According to r²SCAN+rVV10, rhombohedral In1 S1 Si1 (R-3m) has a mean atomic volume of 23 Å³/atom.
According to HSE06, Nowotny–Juza LiMgAs has a mean atomic volume of 20 Å³/atom.
According to r²SCAN+rVV10, CoGa2VTe6 (P3m1) has a mean atomic volume of 27 Å³/atom.
According to r²SCAN, hexagonal Mn2 Sn1 (P6_3/mmc) has a mean atomic volume of 18 Å³/atom. As measured, it has a volume of 15.23 Å³/atom (diffraction).
At the r²SCAN+rVV10 level, monoclinic O1 Se1 Te1 (P2_1) shows a mean atomic volume of 22 Å³/atom.
According to r²SCAN+rVV10, ilmenite AgSbO3 (R-3) has a mean atomic volume of 14 Å³/atom. Measurements on AgSbO3 (Fd-3m) find a volume of 13.44 Å³/atom (298 K, diffraction).
At the HSE06 level, Y2Ge3N4 (P-421m) shows a mean atomic volume of 15 Å³/atom.
At the r²SCAN+rVV10 level, monoclinic Au1 Bi4 Ni1 Sn2 (P2_1/m) shows a mean atomic volume of 27 Å³/atom.
At the r²SCAN level, Zn3Ge3N4 (P-3m1) shows a mean atomic volume of 14 Å³/atom.
At the r²SCAN level, tetragonal C1 Mn2 N1 (P-4m2) shows a mean atomic volume of 11 Å³/atom.
At the r²SCAN level, BaSrIn2Se5 (Cmc21) shows a mean atomic volume of 31 Å³/atom.
According to r²SCAN, trigonal Cu2 Mn1 (P-3m1) has a mean atomic volume of 12 Å³/atom.
At the r²SCAN level, LaAlGe3 (R-3m) shows a mean atomic volume of 24 Å³/atom.
At the r²SCAN level, cubic Cr2 Ti1 (Fd-3m) shows a mean atomic volume of 13 Å³/atom. In the lab, Cr2 Ti1 (P63/mmc) shows a volume of 14.05 Å³/atom (diffraction).
According to r²SCAN, orthorhombic O2 Si1 (Ibam) has a mean atomic volume of 13 Å³/atom. Experiment gives O2 Si1 (P3221) a volume of 12.57 Å³/atom (diffraction).
At the r²SCAN level, Cr5Sn2S6 (P-3m1) shows a mean atomic volume of 18 Å³/atom.
According to r²SCAN+rVV10, BiGaTiS5 (Pna21) has a mean atomic volume of 22 Å³/atom.
At the r²SCAN level, YCu3O3 (R-3c) shows a mean atomic volume of 11 Å³/atom.
At the r²SCAN level, CsCl-type LaIn shows a mean atomic volume of 31 Å³/atom.
At the r²SCAN+rVV10 level, MgZn2Sb2As4 (C2/m) shows a mean atomic volume of 22 Å³/atom.
According to r²SCAN, tetragonal Au4 Cu2 La1 (P4_2/ncm) has a mean atomic volume of 18 Å³/atom.
At the r²SCAN+U level, trigonal Mo1 Ni2 O6 (P-3) shows a mean atomic volume of 13 Å³/atom.
According to r²SCAN, Ta5Re2Os8Al5 (I4/mmm) has a mean atomic volume of 15 Å³/atom.
According to revTPSS, Heusler Co2FeGe (Fm-3m) has a mean atomic volume of 11 Å³/atom.